Experiment gives MgTe (wurtzite, P63mc) a density of 3.85 g/cm³. We ran HSE on MgTe (P4_2/mnm, no. 136) and found that its lattice parameter a is 7.798 Å, its unit-cell parameter c is 4.626 Å, its ρ is 3.587 g/cc, its ⟨dNN⟩ is 2.779 Å, its smallest first-neighbour distance of magnesium is 2.779 Å and its longest Mg bond length in the first coordination shell is 2.814 Å. When Ce2AsCl2I (P4mm, no. 99) is calculated with GGA-PBEsol, the lattice parameter a is 4.345 Å, the unit-cell parameter c is 7.892 Å, the ρ is 6.163 g/cc, the ⟨dNN⟩ is 2.968 Å, the smallest first-neighbour distance of chlorine is 2.912 Å and the longest Cl bond length in the first coordination shell is 3.072 Å. As measured, EuI2 (Pnma) has a = 12.267, b = 4.888, c = 8.37 Å (293 K, diffraction, on the paper's own axes). As measured, EuI2 (phase not stated) has a density of 5.5 g/cm³ (298 K). When EuI2 (Pnma, no. 62) is calculated with GGA-PBEsol, the lattice parameter a is 12.06 Å, the lattice parameter b is 4.745 Å, the unit-cell parameter c is 8.227 Å, the ρ is 5.726 g/cc and the ⟨dNN⟩ is 3.238 Å. In experiments on CrAuTe4 (P2/m), a = 5.49, b = 4.02, c = 7.37 Å (monoclinic P2/m, 300 K, powder XRD, on the paper's own axes). We ran GGA-PBEsol on CrAuTe4 (P2/m) and found that its lattice parameter a is 5.392 Å, its lattice parameter b is 4.017 Å, its unit-cell parameter c is 7.237 Å, its ρ is 8.044 g/cc, its ⟨dNN⟩ is 2.684 Å and its angle between the a and c axes of the conventional cell is 90.00 deg. When In7GaP5Sb3 (R3m) (-0.75% biaxial strain in the (0001) plane) is calculated with r²SCAN, the lattice parameter a is 4.274 Å, the unit-cell parameter c is 85.09 Å, the ρ is 5.156 g/cc, the ⟨dNN⟩ is 2.567 Å, the smallest first-neighbour distance of gallium is 2.363 Å and the longest Ga bond length in the first coordination shell is 2.632 Å. We ran r²SCAN on Zr2Mo2CrC5 (R3m, no. 160) (-1% axial strain in the [0001] direction) and found that its lattice parameter a is 3.175 Å, its unit-cell parameter c is 37.72 Å, its ρ is 7.358 g/cc, its ⟨dNN⟩ is 2.196 Å, its smallest first-neighbour distance of carbon is 2.129 Å and its longest C bond length in the first coordination shell is 2.312 Å. When BaSr2Ti3O9 (P4/mmm, no. 123) is calculated with GGA-PBEsol, the lattice parameter a is 3.922 Å, the unit-cell parameter c is 11.76 Å, the ρ is 5.508 g/cc, the ⟨dNN⟩ is 2.114 Å, the smallest first-neighbour distance of barium is 2.773 Å and the longest Ba bond length in the first coordination shell is 2.822 Å. We ran rev-vdW-DF2 on Zn2CrS4 (Fmm2, no. 42) and found that its lattice parameter a is 7.967 Å, its lattice parameter b is 7.968 Å, its unit-cell parameter c is 9.592 Å, its ρ is 3.392 g/cc and its ⟨dNN⟩ is 2.245 Å. When CsLaSTe (R3m) (-3.6% biaxial strain in the (0001) plane) is calculated with HSE, the lattice parameter a is 4.354 Å, the unit-cell parameter c is 26.20 Å, the ρ is 4.998 g/cc, the ⟨dNN⟩ is 3.148 Å, the smallest first-neighbour distance of lanthanum is 2.903 Å and the longest La bond length in the first coordination shell is 3.193 Å. We ran r²SCAN+D3(BJ) on PtNb2Se6 (C2/m) (at 1 GPa) and found that its lattice parameter a is 12.33 Å, its lattice parameter b is 3.368 Å, its unit-cell parameter c is 10.32 Å, its ρ is 7.355 g/cc, its ⟨dNN⟩ is 2.521 Å and its smallest first-neighbour distance of niobium is 2.596 Å. When Ru3Al2Co7 (P3m1) is calculated with GGA-PBEsol, the lattice parameter a is 2.609 Å, the unit-cell parameter c is 23.69 Å, the ρ is 9.150 g/cc and the ⟨dNN⟩ is 2.458 Å. When ZnCdTaN3 (Cm) is calculated with r²SCAN, the lattice parameter a is 5.929 Å, the lattice parameter b is 10.16 Å, the unit-cell parameter c is 11.19 Å, the ρ is 7.897 g/cc, the ⟨dNN⟩ is 1.997 Å and the angle between the a and c axes of the conventional cell is 90.35 deg. When BeMnS2 (I-42d) (at 1.5 GPa) is calculated with r²SCAN, the lattice parameter a is 5.263 Å, the unit-cell parameter c is 9.956 Å, the ρ is 3.084 g/cc, the ⟨dNN⟩ is 2.179 Å, the smallest first-neighbour distance of sulfur is 2.112 Å and the longest S bond length in the first coordination shell is 2.381 Å. When a two-dimensional (2D) nanosheet of Sb4SSeTe4 is calculated with r²SCAN, the lattice parameter a is 4.173 Å, the lattice parameter b is 7.313 Å, the ⟨dNN⟩ is 2.845 Å, the vertical distance between the top and bottom atoms is 7.384 Å, the smallest first-neighbour distance of tellurium is 2.887 Å and the longest Te bond length in the first coordination shell is 3.319 Å. Experiment gives C6H10Cl4N4Pt (P-1) a = 7.022 Å (293 K, powder X-ray diffraction, on the paper's own axes). We ran HSE06+D3 on C6H10Cl4N4Pt (P-1, no. 2) (at p = 6 GPa) and found that its lattice parameter a is 6.598 Å, its lattice parameter b is 6.513 Å, its unit-cell parameter c is 6.852 Å, its ρ is 3.139 g/cc, its ⟨dNN⟩ is 1.261 Å and its smallest first-neighbour distance of platinum is 2.275 Å. We ran r²SCAN on Sc2GeO5 (C2/c, no. 15) (+1% axial strain in the [010] direction) and found that its lattice parameter a is 10.88 Å, its lattice parameter b is 10.60 Å, its unit-cell parameter c is 10.62 Å, its ρ is 3.952 g/cc, its ⟨dNN⟩ is 1.867 Å and its smallest first-neighbour distance of scandium is 2.043 Å.